Computed values

According to r2SCAN+rVV10, PbTa2S7 (C2/m, #12) has a computed band gap of 0.00 eV.

According to r2SCAN+DMFT at 600 K with a fixed double counting, Fe5B12N12S5 (C2/m) (double counting: fixed, bands: r2scan, kelvin: 600) has a magnetic-ion PDOS normalized to the total DOS at the poorer DMFT gap edge (0 when the gap is absent or determined by a wide band) of 0.00 %.

According to hybrid DFT (HSE06), CuBS2 (P63/m, #176) has a computed band gap of 1.74 eV. In experiments on CuBS2 (I-42d), the optical gap is 3.61 eV (at an unstated temperature, by diffuse reflectance, on a powder).

According to DFT (r2SCAN), Ca2SnS4 (P21/m) has a computed band gap of 1.84 eV. Experimentally, Ca2SnS4 (orthorhombic) has a band gap of 2.32 eV.

At the DFT (r2SCAN) level, the (40-1) surface of NbAs2 (C2/m) shows a work function φ of 4.99 eV.

At the r2SCAN+rVV10 level, LaCu3O2(CO3) (C2/m) shows a volume per atom of 13.3 Å³/atom.

At the PBEsol+DMFT at 600 K with J = 0.53 eV and a fixed double counting level, MoMn2B4 (Immm, #71) (j: 0.53, double counting: fixed, kelvin: 600) shows a magnetic-ion PDOS normalized to the total DOS at the poorer DMFT gap edge (0 when the gap is absent or determined by a wide band) of 0.00 %.

According to DFT (r2SCAN), scheelite dysprosium vanadate has a formation energy of -3.29 eV per atom.

At the HSEsol level, Cs2Au2Sn (Fdd2, #43) shows a computed band gap of 0.77 eV.

At the r2SCAN+rVV10 level, Sm2NiGeRu2O12 (P312) shows a K_0 of 173 GPa.

According to DFT (r2SCAN), VGaSi2 (P42/mnm, #136) has a net magnetic moment μ of 0.00 μB/atom.

At the hybrid DFT (HSE06) level, Mg2Ge3O8 (C2/m, #12) shows a computed direct band gap of 5.60 eV.

According to DFT (PBEsol), CrCoAl2 (P4/mmm, #123) has a density ρ of 5.51 g/cm3, a decomposition energy ΔE_d (compound minus competing phases) of 111 meV/atom and an electronic density of states at the Fermi level N(E_F) of 0.59 per eV per atom.

According to DFT (r2SCAN), Sn3Si (P-1) has a volume per atom of 31.1 Å³/atom.

According to DFT (r2SCAN), W3OsC4 (P-6m2, #187) has a density ρ of 15.97 g/cm3, a decomposition energy ΔE_d (compound minus competing phases) of 161 meV/atom, an E_coh of 7.78 eV per atom and an electronic density of states at the Fermi level N(E_F) of 0.24 per eV per atom.

At the HSE06 fit to orders, Monte Carlo level, NiFeHTeO6 (P21) (transition: Néel) shows a T_N from exchange constants fitted to HSE06 energies of spin configurations of 131 K.